Calculated properties

Task: estimate the GW (G₀W₀@HSE06) result for ordered Mg₀.₅Cd₀.₅S (R3m, No. 160) (-0.5% [0001] uniaxial strain).
Answer: computed smallest direct gap 3.564 eV

Q: What does DFT-HSE06 give for YLaS₃ (Cmcm, No. 63)?
A: The computed smallest direct gap is 2.066 eV.
Experimentally, YLaS3 (P21/m) has a band gap of 2.0 eV (at an unstated temperature).

Task: estimate the DD-RSH-CAM result for Ca3MgO4 (Cmmm) (+1.6% uniaxial strain along [001]).
Answer: computed smallest direct gap 7.259 eV

Task: estimate the DFT-r2SCAN result for wurtzite InAs (P6₃mc, No. 186) (+1.6% [0001] uniaxial strain) (remark: doubtful: the gap is so narrow that the bands may be crossed or inverted).
Answer: computed smallest direct gap 0.035 eV
When InAs (wurtzite, P63mc) is measured, the band gap is 0.48 eV (nanostructure, 10 K, polarized photocurrent spectroscopy).

Q: What does GW (G₀W₀@HSE06) give for Ga7P2As2Sb3 (I-4m2)?
A: The computed smallest direct gap is 1.178 eV.

Q: What does r²SCANh give for Mg3BN3 (P4/mmm) (+1% uniaxial strain along [001])?
A: The computed smallest direct gap is 1.598 eV, the energy relative to the unstrained cell is 0.852 meV/atom and the uniaxial stress, positive in tension is 2.759 GPa.

Q: What does DSH give for B₂PAs (P-4m2, No. 115) (under 16 GPa pressure)?
A: The computed smallest direct gap is 1.900 eV.

Q: What does DFT-HSE06 give for AlIrTiMg (F-43m, No. 216)?
A: The computed smallest direct gap is 1.852 eV.

Task: estimate the GW (G₀W₀@HSE06) result for SnMgCuAgTe₄ (I-4, No. 82).
Answer: computed smallest direct gap 0.891 eV

Task: estimate the DFT-HSE06 result for Ga₄Re₃MnSi₄ (I4mm, No. 107) (+1.5% [110] uniaxial strain).
Answer: computed smallest direct gap 1.153 eV

Task: estimate the DFT-r2SCAN result for KO₂Cl (C2/c, No. 15).
Answer: computed smallest direct gap 3.248 eV

Q: What does DFT-r2SCAN give for rhombohedral Bi₂Se₃ (R-3m, No. 166) (+2.4% [11-20] uniaxial strain)?
A: The computed smallest direct gap is 0.524 eV.
In experiments on unstrained Bi2Se3 (tetradymite, R-3m), the band gap is 0.27 eV (298 K).

Task: estimate the M08-HX result for VLiMgO₄ (Cmcm, No. 63) (under 5 GPa pressure).
Answer: computed smallest direct gap 8.940 eV
In the lab, VLiMgO4 (Cmcm) at ambient pressure shows a band gap of 3.43 eV (powder, UV-Vis diffuse reflectance).

Task: estimate the AM05 result for PtBe₅ (F-43m, No. 216) ((001)-plane biaxial strain: -1.2%) (remark: doubtful: the gap is so narrow that the bands may be crossed or inverted).
Answer: computed smallest direct gap 0.738 eV

Q: What does rVV10 give for Sn₂ZrS₂Se₄ (P3m1, No. 156) (+2.4% [0001] uniaxial strain, lateral dimensions fixed)?
A: The computed smallest direct gap is 0.743 eV.

Task: estimate the DD-PBE0 result for Pb2CdSnSe4 (R3m) (+1.6% uniaxial strain along [0001]).
Answer: computed smallest direct gap 0.625 eV